trigonal Mo2S2TeSe [P3m1], +1% uniaxial strain along [11-20] by rev-vdW-DF2 → V/N 20.2 Å^3/atom
monoclinic potassium tantalum niobium oxide K2TaNbO6 [Pm], -4.5% biaxial strain in the (001) plane by DFT-PBEsol → V/N 13.3 Å^3/atom
Sn2InAl3O8 [Cm] by SevenNet-0 (machine-learned potential) → V/N 13.9 Å^3/atom
orthorhombic iron nickel boride Fe2NiB [Pnma] by DFT-PBE → V/N 9.7 Å^3/atom
Hf3ZrO8 [Pmm2] by SevenNet-0 (machine-learned potential) → V/N 11.4 Å^3/atom
trigonal WSSe [P3m1], +1.6% biaxial strain in the (0001) plane by rev-vdW-DF2 → V/N 20.0 Å^3/atom
GaAlP2 [P3m1] by DFT-PBE → V/N 20.9 Å^3/atom
trigonal Au-Cu-Sn compound AuCuSn2 [P-3m1], +1.5% uniaxial strain along [0001] by optB88-vdW → V/N 21.8 Å^3/atom
monoclinic zirconium niobium oxide Zr3Nb2O10 [C2/m], -0.8% uniaxial strain along [100] by MACE-MPA-0 (machine-learned potential) → V/N 11.1 Å^3/atom
tetragonal In2PSb [P-4m2], P-4m2 order with 50% unlike pairs by DFT-PBE → V/N 31.1 Å^3/atom
LaPd2P2 [I4/mmm], +1.2% biaxial strain in the (001) plane by DFT-r2SCAN → V/N 17.8 Å^3/atom
IrVO4 [P-421m] by SevenNet-l3i5 (machine-learned potential) (remark: doubtful: it relaxed to a cell whose proportions differ from the given one's by over 8%) → V/N 10.7 Å^3/atom
tetragonal sodium aluminum telluride NaAlTe2 [I4/mcm], -0.5% biaxial strain in the (001) plane by DFT-PBE → V/N 30.0 Å^3/atom
chalcopyrite CuInSe2 [I-42d], -0.5% biaxial strain in the (110) plane by DFT-PBE → V/N 25.3 Å^3/atom; vs experiment: unstrained CuInSe2 (I-42d): volume = 24.29 Å³/atom (diffraction)
tetragonal strontium molybdenum chromium oxide Sr2MoCrO6 [P4/mmm], -1% biaxial strain in the (001) plane by PET-OMat-S (machine-learned potential) (remark: not the ground state) → V/N 12.5 Å^3/atom
rock-salt GeSe [Fm-3m] by DFT (LDA) → V/N 20.9 Å^3/atom; vs experiment: GeSe (Pnma): volume = 22.91 Å³/atom (diffraction)
wurtzite ZnSe, -1.5% biaxial strain in the (0001) plane by DFT-PBEsol → V/N 22.0 Å^3/atom; vs experiment: unstrained ZnSe (P63mc): volume = 22.39 Å³/atom (diffraction)
tetragonal Fe-Co-Ni compound Fe2Co3Ni3 [P4mm] by DFT-PBEsol → V/N 10.6 Å^3/atom
smithsonite (ZnCO3) [R-3c], -0.8% biaxial strain in the (0001) plane by MACE-MPA-0 (machine-learned potential) → V/N 9.8 Å^3/atom; vs experiment: unstrained ZnCO3 (R-3c): volume = 9.39 Å³/atom (diffraction)
orthorhombic calcium neodymium manganese oxide CaNdMn2O6 [Pmn21] by PBE+U → V/N 11.5 Å^3/atom
cubic TiC by DFT-PBEsol → V/N 9.9 Å^3/atom; vs experiment: volume = 10.13 Å³/atom (diffraction)
trigonal Al6PAs5 [P3m1] by PET-OMAD-S (machine-learned potential) → V/N 22.5 Å^3/atom
orthorhombic PbSnSSe [Pmm2], -1.5% uniaxial strain along [001] by DFT-PBEsol → V/N 26.2 Å^3/atom
monoclinic niobium molybdenum chromium nitride NbMo2CrN4 [P2/m], +1.5% uniaxial strain along [100] by DFT-PBEsol → V/N 9.6 Å^3/atom